At the r2SCAN meta-GGA level, GeNi2 [No. 194] (at p = 4.5 GPa) shows a volume of 11.3 Å³/atom. According to DFT (PBEsol), Cr6Ge6Y [No. 191] (uniaxial [0001] strain of +1%) has a volume of 14.0 Å³/atom. According to DFT (PBE), YScGaN3 [Pm] (on the lattice of YScAlN3) has a hole mass (harmonic mean over directions) of 0.595 m_e. According to DFT-LDA, Se8TaTiW2 [No. 25] (remark: doubtful: it includes the strain energy of another functional's geometry) has a formation energy of -0.73 eV/atom. According to RPBE, ordered Ge0.75Si0.25 [No. 164] (+1.6% [0001] uniaxial strain, lateral dimensions fixed) has an energy relative to the unstrained cell of 2.497 meV/atom and a uniaxial stress, positive in tension of 2.087 GPa. At the DFT (PBEsol) level, CN2Zr3 [No. 164] (biaxially strained by -1% in the (0001) plane) shows a volume of 12.0 Å³/atom. At the DFT (PBE) level, B4GaP5 [No. 8] (+2.4% [001]/[010] shear strain) shows an electron effective mass of 0.33 m_e. At the GFN1-xTB (tight binding) level, CGe3 [No. 156] (remark: without LO-TO splitting) shows a highest zone-center phonon of 499 cm-1. According to r2SCAN meta-GGA, an ultrathin sheet of ReS2Se2V (in-plane uniaxial ε = -1%, ⊥ shortest lattice translation) (remark: doubtful) has an electron affinity of 4.36 eV. According to DFT (PBE), hexagonal La2O2S (biaxially strained by +1.5% in the (0001) plane) has a static dielectric constant of 18.0. According to MACE-MPA-0 (machine-learned potential), AlGa2P3 [No. 119] (biaxially strained by -0.75% in the (001) plane) has an energy relative to the unstrained cell of 0.875 meV/atom and a mean in-plane stress, positive in tension of -0.898 GPa. At the revPBE level, D022 Mn3Ga [I4/mmm] shows a density of states within about 0.2 eV of the Fermi level of 0.704 states/eV per atom, a mean Fermi velocity of 2.969 10⁵ m/s, a spin polarisation near the Fermi level of -58.90 % and a largest spin moment on one atom of 3.306 μB. As measured, it has an ordered moment of 2 μB (powder, for Mn, neutron diffraction). According to r2SCAN meta-GGA, alpha-Si2Sr has an elastic Debye temperature of 371.9 K. Experiment gives it a Debye temperature of 380 K (polycrystal, from elastic constants, quoted from Hashimoto et al.). At the r2SCAN meta-GGA level, B6Sr [No. 221] shows a bulk modulus of 153 GPa. According to DFT (PBEsol), CrNiSTe [P3m1] has a density of states within about 0.2 eV of the Fermi level of 0.584 states/eV per atom, a mean Fermi velocity of 3.053 10⁵ m/s, a spin polarisation near the Fermi level of 40.84 % and a largest spin moment on one atom of 2.544 μB. At the PET-OMat-S (machine-learned potential) level, A15 Cr3Si (+2.25% [110]/[001] shear strain) shows an energy relative to the unstrained cell of 2.624 meV/atom and a shear stress of 3.254 GPa. According to DFT (PBEsol), wurtzite SeZn (uniaxial [0001] strain of +0.5%) has a lowest optical phonon at the zone centre (negative if imaginary) of 51.90 cm⁻¹. At the PBEsol+D3 level, InGaP2 [P3m1] (remark: without LO-TO splitting) shows a highest zone-center phonon of 363 cm-1. Experimentally, InGaP2 (alloy, F-43m) has a highest zone-centre phonon of 372 cm⁻¹ (infrared transmission). According to DFT (PBE), MoNb3Ru5Ti [No. 6] (+3% [100] uniaxial strain, lateral dimensions fixed) has a density of states within about 0.2 eV of the Fermi level of 0.751 states/eV per atom, an energy relative to the unstrained cell of 14.89 meV/atom and a uniaxial stress, positive in tension of 9.770 GPa. According to WC, MgCu2-type Al2Lu has a volume of 18.8 Å³/atom. At the SevenNet-0+D3(BJ) (machine-learned potential) level, AgAu2I8Li [No. 2] shows a bulk modulus of 20 GPa. According to DFT (PBE), Cs4ClBr3 [Cmmm] (-1% biaxial strain in the (001) plane) has an electron effective mass of 0.33 m_e. At the DFT (PBE) level, InMo2Te8Zr2 [No. 44] (biaxially strained by +1% in the (001) plane) shows a longest distance from Mo to its first shell of neighbours of 3.290 Å and a strain normal to the (001) plane of -0.867 %. At the DFT (PBE) level, InGa3N4 [Cm] (+1% biaxial strain in the (100) plane) shows a lattice constant a of 12.18 Å, a lattice constant b of 3.337 Å, a lattice constant c of 5.801 Å, a density of 6.072 g/cm³, a mean distance to the nearest neighbour of 1.997 Å and a shortest distance from Ga to its first shell of neighbours of 1.949 Å. According to GFN1-xTB (tight binding), Si5C7 [Cm] has a density of states within about 0.4 eV of the Fermi level of 0.118 states/eV per atom. According to DFT-LDA, AsSbSeTe2 [No. 160] (remark: doubtful: the gap is so narrow that the bands may be inverted) has an electron effective mass of 0.12 m_e. At the DFT (PBE) level, CdSnO3 [R32] shows an electron effective mass of 0.15 m_e. According to r2SCAN meta-GGA, Si2Sn [No. 119] (biaxially strained by +0.8% in the (110) plane) has an energy relative to the unstrained cell of 1.264 meV/atom and a mean in-plane stress, positive in tension of 1.023 GPa. At the PBE+D3(BJ) level, W2Se3Te [Imm2] (-1.5% biaxial strain in the (010) plane) shows a calculated smallest direct gap of 0.930 eV. According to PET-OMat-S (machine-learned potential), FH4N Ih (ε_biax = +1% in the (0001) plane, all other strains zero) has an energy relative to the unstrained cell of 0.401 meV/atom and a mean in-plane stress, positive in tension of 0.619 GPa. At the r2SCAN meta-GGA level, C6Hf5Nb [No. 12] (biaxially strained by +1% in the (001) plane) shows a density of states within about 0.4 eV of the Fermi level of 0.162 states/eV per atom and a mean in-plane stress, positive in tension of 5.766 GPa. According to DFT (PBE), simple cubic Sb has a density of states within about 0.2 eV of the Fermi level of 0.500 states/eV per atom and a mean Fermi velocity of 15.62 10⁵ m/s.